DFT results

tetragonal Fe₅Co₂Ni (I4/mmm, #139) | PET-OMat-S (machine-learned potential) | min. optical phonon freq. at Γ (imag. as negative): 87.80 cm⁻¹
tetragonal ordered ZnS₀.₅Te₀.₅ (I4̄2d, #122) | LDA (remark: doubtful: it includes the strain energy of another functional's geometry) | formation energy per atom: -0.6 eV atom⁻¹
hexagonal Zr₂SiC (P6₃/mmc, #194) | RPA@r2SCAN | formation energy per atom: -0.8 eV atom⁻¹
rhombohedral La₂FeNiO₆ (R3̄, #148) | PET-OMat-S (machine-learned potential) (remark: without LO-TO splitting) | highest phonon wavenumber at q = 0 (without LO–TO splitting): 593 cm⁻¹
trigonal CsMnCoCl₆ (P312, #149) | MACE-MPA-0 (machine-learned potential) | stiffness matrix element C44: 5.17 GPa | Poisson's ratio (Hill): 0.320 | longitudinal sound speed in the polycrystalline material: 3.055 km/s | polycrystalline transverse sound velocity: 1.573 km/s | θ_D from the mean sound velocity: 166.4 K
WS2 (P-6m2), at 1.5 GPa | GFN1-xTB (tight binding) (remark: doubtful: it relaxed to a cell whose proportions differ from the given one's by over 8%) | atomic volume: 18 Å^3/atom [expt.: WS2 (R3m) at ambient pressure: volume = 17.74 Å³/atom (diffraction)]
monoclinic Ti₈C₂N₃ (C2/m, #12), +1.5% (001) biaxial strain | GFN1-xTB (tight binding) | elastic strain energy: 5.895 meV atom⁻¹ | direction-averaged in-plane stress σ_ip (positive for tension): 4.849 GPa
monoclinic Na₂LiCa₆N₃S₃ (C2/m, #12) | r2SCAN | atomic volume: 19 Å^3/atom